DFT results

ordered Ge₀.₂₅Si₀.₇₅C in P3m1 was studied in SevenNet-0 (machine-learned potential), where its ΔH_f equals 0.1 eV/atom. Within r²SCAN, a TaNbO₅(010) slab in P2₁/m (slab thickness = 9.6 Å) is found to have an EA of 4.0 eV. MoVS₄ in P-6m2 was studied in PBE, where its electronic density of states near the Fermi level (within about 0.4 eV) equals 0.271 states/eV per atom, its spin polarization around the Fermi energy equals -21.97 % and its maximum atom-resolved spin moment equals 0.912 μ_B. Ga on the Si site (Ga_Si) (site 3 of 3) in MoSiC₂ in P3m1 (1 out of 12) was studied in PBEsol, where its lattice constant a equals 3.114 angstrom, its unit-cell parameter c equals 16.45 angstrom, its mean distance between the dopant and its 4 nearest neighbours equals 2.021 angstrom and its relative change in volume per atom equals 0.773 %. Within r²SCAN, an α-Ti₂O₃(0001) slab (slab thickness = 6.9 Å) is found to have an ionisation energy of 3.4 eV. Within LAK, ordered PdGe₀.₅Si₀.₅ in Pmn2₁ (with -3% equibiaxial strain parallel to (010) in the ordered crystal's frame) is found to have an electronic density of states near the Fermi level (within about 0.4 eV) of 0.233 states/eV per atom. a Heusler ZrCu₂Al(110) slab (slab thickness = 8.7 Å) was studied in LDA, where its electronic density of states near the Fermi level (within about 0.2 eV) equals 0.484 states/eV per atom. Cu₃In₂GaS₃Se₃ in P31m was studied in PET-MAD-S 1.6 (machine-learned potential), where its volume per atom equals 22 A^3/atom. Within PBEsol, a HfSiC₂(11-20) slab in R3m (slab thickness = 4.9 Å) is found to have an ionisation energy of 3.8 eV. Within PBE, a GaAlAsBi(11-20) slab in R3m (slab thickness = 8.6 Å) is found to have a mean distance to the closest neighbouring atom of 2.557 angstrom, a film thickness (nucleus to nucleus) of 7.599 angstrom and a shortest interatomic distance of 2.468 angstrom. a Pt(110) slab (slab thickness = 9.7 Å) was studied in r2SCAN+rVV10, where its workfunction equals 5.3 eV. Measurements on it find a work function of 5.4 eV ((110) face). Within r²SCAN, Cd5S3Se2 in I-4m2 is found to have a lattice constant a of 4.236 angstrom, a unit-cell parameter c of 29.84 angstrom, a density of 5.063 g/cm3, a mean distance to the closest neighbouring atom of 2.582 angstrom and a shortest interatomic distance of 2.555 angstrom.